Simulation summary

According to LDA, 2H-VS2 (P63/mmc, #194) has a net spin moment of 0.00 μB per atom.
At the HSE level, KNaPuCl6 (Cm) (+3% biaxial strain in the (001) plane) shows a net spin moment of 0.44 μB per atom.
According to GGA-PBEsol, rhombohedral Ti-Co-Sn compound Ti2Co3Sn2 (R3m, #160) has a net spin moment of 0.14 μB per atom.
At the r²SCAN level, tetragonal Hf-Fe-Ni compound HfFeNi6 (P4/mmm, #123) (+2% uniaxial deformation along [001]) shows a net spin moment of 0.66 μB per atom.
According to PBEsol+SOC, hexagonal Sn-Ni compound SnNi5 (P-62m, #189) has a net spin moment of 0.03 μB per atom.
At the SOGGA level, tetragonal Mn-Fe-Co compound MnFe4Co15 (P4/mmm, #123) shows a net spin moment of 1.86 μB per atom.
At the HSE level, monoclinic Cu4NiSi2S7 (C2, #5) shows a net spin moment of 0.14 μB per atom.
According to r²SCAN, tetragonal Mo-Cr-Ir compound MoCrIr6 (P4/mmm, #123) has a net spin moment of 0.28 μB per atom.
At the HSE level, hexagonal ReCoGe (rhenium cobalt germanide) (P-62m, #189) shows a net spin moment of 0.28 μB per atom.
According to GGA-PBEsol, ZnMnSi (P4/nmm) (remark: not the ground state) has a net spin moment of 0.54 μB per atom.
At the BEEF-vdW level, tetragonal Fe-Co-Al compound FeCoAl2 (P4/mmm, #123) (ordered, space group P4/mmm, 67% unlike pairs) shows a net spin moment of 0.10 μB per atom.
At the GGA-PBEsol level, alpha-TeVO4 (P21/c, #14) (+1.5% (100) biaxial strain) shows a net spin moment of 0.17 μB per atom.
According to rVV10, tetragonal MnCoSe2 (manganese cobalt selenide) (P-4m2, #115) (remark: doubtful) has a net spin moment of 0.36 μB per atom.
According to GGA-PBEsol, Mn3Fe2Ni (P3m1) has a net spin moment of 0.38 μB per atom.
According to r2SCAN+rVV10, cubic Sc-Mn-Ir compound ScMnIr4 (F-43m, #216) (at the lattice parameters of ScMnNi4) has a net spin moment of 0.76 μB per atom.
At the r2SCAN+rVV10 level, FeS6F2 (P-1) (spins alternating (100) planes) shows a net spin moment of 0.00 μB per atom.
At the HSE06+D3(BJ) level, orthorhombic LiCoCl3 (lithium cobalt chloride) (Cmc21, #36) (AFM, alternating (001) planes) shows a net spin moment of 0.00 μB per atom.
At the PBEsol+SOC level, trigonal Ba3Ta2CrO9 (barium tantalum chromium oxide) (P-3m1, #164) (+2% uniaxial deformation along [0001]) shows a net spin moment of 0.13 μB per atom.
At the r²SCAN level, trigonal Li2ReCl6 (lithium rhenium chloride) (P-31m, #162) (remark: not the ground state) shows a net spin moment of 0.33 μB per atom.
According to rSCAN, tetragonal Mn-Au compound Mn2Au3 (I4/mmm, #139) has a net spin moment of 1.72 μB per atom.
At the r2SCAN+rVV10 level, orthorhombic Fe-Pd-Ni compound Fe2Pd3Ni3 (Pmmm, #47) (-3% (001) biaxial strain, out-of-plane dimension fixed) shows a net spin moment of 1.22 μB per atom.
According to MS-B86bl, tetragonal Fe2Ir2Co2GaSi (P-4m2, #115) has a net spin moment of 1.15 μB per atom.
At the MS-PBEl level, rhombohedral OsNiF6 (osmium nickel fluoride) (R-3, #148) shows a net spin moment of 0.50 μB per atom.
At the LDA level, orthorhombic Co-Pt compound CoPt (Pmma, #51) (under 20 GPa pressure) shows a net spin moment of 1.06 μB per atom. When CoPt (P4/mmm) at ambient pressure is measured, the saturation moment per atom is 1.2 μB (magnetization).
At the LAK level, rhombohedral MgLa2MoO6 (magnesium lanthanum molybdenum oxide) (R-3, #148) shows a net spin moment of 0.20 μB per atom.
According to GGA-PBEsol, trigonal BaIrSiO6 (P312, #149) (sheared by +2.25% between the [0001] and [11-20] axes) has a net spin moment of 0.14 μB per atom.
At the GGA-PBEsol level, monoclinic RbGdSeS (P2/m, #10) (at the lattice parameters of CsGdSeS) shows a net spin moment of 1.75 μB per atom.
At the LDA level, perovskite KUO3 shows a net spin moment of 0.20 μB per atom.
At the r²SCAN level, orthorhombic Fe4CoPd3B4 (iron cobalt palladium boride) (Amm2, #38) (at the lattice parameters of Fe4CoNi3B4) shows a net spin moment of 0.90 μB per atom.
At the HSE level, tetragonal Ta-Mn-Pd compound TaMnPd6 (P4/mmm, #123) shows a net spin moment of 0.59 μB per atom.
According to N12-SX, cubic Ba2UCoS6 (barium uranium cobalt sulfide) (Fm-3m, #225) has a net spin moment of 0.10 μB per atom.
At the r²SCAN level, tetragonal CsK2MnSe4 (cesium potassium manganese selenide) (I-42m, #121) (parallel spins) shows a net spin moment of 0.25 μB per atom.